First-principles data

formula	symmetry	system	experiment	functional	remark	result
SrSnS2	Amm2	-	-	rev-vdW-DF2	-	formation energy -1.45 eV per atom
K2TeF2Cl4	I4/mmm	-	-	SevenNet-l3i5 (machine-learned potential)	-	formation energy -1.69 eV per atom
Cr-Pd compound CrPd₂	P2₁/m, #11	biaxial ε∥ = -1.2%, (001) plane	-	GGA-PBEsol	-	volume 13.9 A^3/atom
UGe2	Cmmm	+1.5% biaxial strain in the (100) plane	unstrained UGe2 (Cmmm): saturation moment per atom 0.467 μB (low temperature)	r²SCAN	-	total magnetic moment per atom 0.67 μB per atom
MgScSi₆ (magnesium scandium silicide)	P4/mmm, #123	lattice parameters set to MgScGa₆ values	-	GGA-PBEsol	-	theoretical band gap 0.00 eV
Cd₄MnS₄Se	I4̄, #82	in the ferromagnetic phase	-	rVV10+U	-	total magnetic moment per atom 0.50 μB per atom
Rh-Co-Zn-Al compound RhCoZnAl	F4̄3m, #216	-	-	HSE	doubtful: it includes the strain energy of another functional's geometry	formation energy -0.53 eV per atom
SiSe₂	P3̄m1, #164	-2% [112̄0] uniaxial strain	unstrained SiSe2 (phase not stated): density 3.665 g/cm³	HSE06+D3	-	lattice parameter a 3.452 angstrom; lattice constant c 6.273 angstrom; density ρ 4.832 g/cm^3; ⟨dNN⟩ 2.425 angstrom; minimum first-shell distance around Se 2.425 angstrom; maximum distance from Se to its first-shell neighbors 2.456 angstrom
Ti3Al7	C2/m	-3.6% biaxial strain in the (001) plane	-	EAM (force field)	-	E(ε) − E(0) 33.78 meV atom⁻¹; average of the two in-plane principal stresses (tension taken as positive) -9.327 GPa
Nb-Pt compound NbPt	Pm3̄m, #221	-	-	GGA-PBEsol	without LO-TO splitting	highest phonon wavenumber at q = 0 (without LO–TO splitting) 36 cm-1
3R delafossite YCuO₂	-	biaxial ε∥ = -1.2%, (101̄0) plane	-	PET-OMAD-S (machine-learned potential)	-	E(ε) − E(0) 3.718 meV atom⁻¹; average of the two in-plane principal stresses (tension taken as positive) -3.302 GPa
MoS₂ (molybdenum sulfide)	P6̄m2, #187	-	MoS2 (R3m): volume 17.61 Å³/atom (diffraction)	rev-vdW-DF2	-	volume 18.4 A^3/atom
Pt₃TeSe₃S₂	Cm, #8	biaxial ε∥ = -3%, (010) plane	-	GGA-PBEsol	-	D(E) averaged from about 0.2 eV below to about 0.2 eV above EF 0.232 states/eV per atom; E(ε) − E(0) 14.82 meV atom⁻¹; average of the two in-plane principal stresses (tension taken as positive) -3.916 GPa
C₆H₁₄O₅	C2, #5	P = 3 GPa	-	r2SCAN+D3(BJ)	doubtful	CBM effective mass 3.22 m₀
SnGeS₂Se₂	Cm, #8	under biaxial strain of +2% in the (100) plane, other dimensions fixed	-	r²SCAN	-	theoretical band gap 0.81 eV
4H-Ge	-	+1% [0001] uniaxial strain	-	HSE	-	theoretical band gap 0.51 eV
Y₂Pd₅PtSi (yttrium palladium platinum silicide)	Cm, #8	-	-	r²SCAN	-	lattice parameter a 9.836 angstrom; unit-cell parameter b 5.687 angstrom; lattice constant c 6.506 angstrom; density ρ 9.824 g/cm^3; ⟨dNN⟩ 2.493 angstrom; lattice parameter β (conventional cell) 119.9 degrees
CdMnS₂ (cadmium manganese sulfide)	Cm, #8	biaxial ε∥ = +1%, (100) plane	-	SCAN	-	CBM effective mass 0.25 m₀
wurtzite InSb	-	strained +1.12% in shear between [112̄0] and [0001]	unstrained InSb (sphalerite, F-43m): band gap 0.18 eV (at Γ)	r2SCAN+D3(BJ)	doubtful: the gap is so narrow that the bands may be crossed or inverted	theoretical minimum direct band gap 0.147 eV
Cd₂HgS₃ (cadmium mercury sulfide)	I4/mmm, #139	-	-	GGA-PBEsol	-	volume 20.0 A^3/atom
body-centered cubic Sr	-	-	Sr (Fm-3m): volume 56.32 Å³/atom (diffraction)	vdW-DF2	-	volume 51.0 A^3/atom
Co-Cu compound Co₇Cu	Imm2, #44	-	-	EAM (force field)	-	Hill-averaged shear modulus GH 65.64 GPa; isotropic Young's modulus in the Voigt–Reuss–Hill (VRH) scheme 175.6 GPa; Poisson's ratio (Hill) 0.338; longitudinal wave velocity of the polycrystalline aggregate 5.512 km/s; shear sound speed (polycrystalline) 2.728 km/s; Debye temperature from elastic constants 407.4 K
YFe₂Ge₂ (yttrium iron germanide)	I4/mmm, #139	-	-	r2SCAN+rVV10	-	total magnetic moment per atom 1.05 μB per atom
Mo₂WIn₃O₁₂ (molybdenum tungsten indium oxide)	C2/m, #12	lattice parameters set to Mo₂WAl₃O₁₂ values	-	r²SCAN	-	theoretical band gap 0.00 eV